First-principles data

Hf3NiIr2Cu3Al3 (#44)
functional: r2SCAN
density: 11.62 g/cm³
mean distance to the nearest neighbour: 2.626 Å
lattice constant a: 4.396 Å
lattice constant b: 13.12 Å
lattice constant c: 6.193 Å
mean distance from Ir to its 8 nearest neighbours: 2.707 Å

CaC2-II (C2/c)
functional: HSE06
volume: 16.1 Å³ per atom
measured: CaC2 (P-1): volume = 16.32 Å³/atom (diffraction)

aluminium nitride (#136)
functional: HSE06
theoretical band gap: 5.24 eV
measured: AlN (wurtzite, P63mc): band gap = 6.02 eV (298 K)

MgPtCuIn (#216)
functional: PBEsol+SOC
bulk modulus: 124 GPa